1. SnBr<sub>2</sub>I<sub>2</sub> [C2/c], pressure: 3 GPa: LDA (remark: without LO-TO splitting) top optical phonon 253 cm⁻¹
2. ZnZrMg [P4/nmm], +2.4% equibiaxial strain in (001): HSE12s (remark: without LO-TO splitting) top optical phonon 250 cm⁻¹
3. 3R-tungsten(IV) sulfide: rev-vdW-DF2 calculated band gap 0.98 eV [experiment: optical gap = 2.07 eV (3R)]
4. Cd2SnO4 [Pbam], +1.2% biaxial strain in the (100) plane: r2SCAN energy relative to the unstrained cell 2.725 meV/atom, mean in-plane stress, positive in tension 2.826 GPa
5. In<sub>4</sub>Al<sub>2</sub>PBi<sub>5</sub> [P3m1]: PBEsol energy of formation 0.10 eV per atom
6. Hf<sub>2</sub>NaN<sub>3</sub> [P-3m1], +1% equibiaxial strain in (0001): PET-MAD-S 1.6 (machine-learned potential) (remark: without LO-TO splitting) top optical phonon 618 cm⁻¹
7. MoTiS<sub>4</sub> [R3m], -2.4% uniaxial deformation along [1-100]: HSE06+D3(BJ) volume 16.9 Å³ per atom
8. MoNbN<sub>2</sub> [Pmc2<sub>1</sub>]: SevenNet-0 (machine-learned potential) energy of formation -0.65 eV per atom
9. AuCs<sub>2</sub>I [R3m]: r2SCAN calculated band gap 3.30 eV
10. PbAlRe [I4mm]: PBEsol (remark: without LO-TO splitting) top optical phonon 320 cm⁻¹
11. RhIrRuTa [Pmmm]: LDA density of states within about 0.2 eV of the Fermi level 0.738 states/eV per atom, mean Fermi velocity 4.863 10⁵ m/s
12. Cs4SiGeS6 [Cm]: HSE06 shortest distance from Ge to its first shell of neighbours 2.160 Å, longest distance from Ge to its first shell of neighbours 2.292 Å
13. InCuY<sub>2</sub> [Fm-3m]: rSCAN density of states within about 0.2 eV of the Fermi level 0.662 states/eV per atom, mean Fermi velocity 2.992 10⁵ m/s
14. LuNi2B2C [I4/mmm], +1.5% uniaxial strain along [001]: PBEsol resistivity from phonons at 300 K (in the basal plane) 40.21 μΩ cm, resistivity from phonons at 300 K (along c) 38.75 μΩ cm, electron-phonon coupling constant λ 1.058, electrons' mean free path at 300 K 3.162 nm [experiment: unstrained LuNi2B2C (I4/mmm): resistivity = 46.8 μΩ cm (single crystal, in the basal plane, 295 K, in-plane resistivity), resistivity = 47 μΩ cm (single crystal, 300 K), electron–phonon coupling constant = 1.14 (single crystal, by McMillan's formula, from Tc and the Debye temperature)]
15. RhPt [P4/mmm]: LDA volume 14.0 Å³ per atom
16. Be3ZnS3Te [R3m]: r²SCAN+rVV10 mean electron mass 0.35 electron masses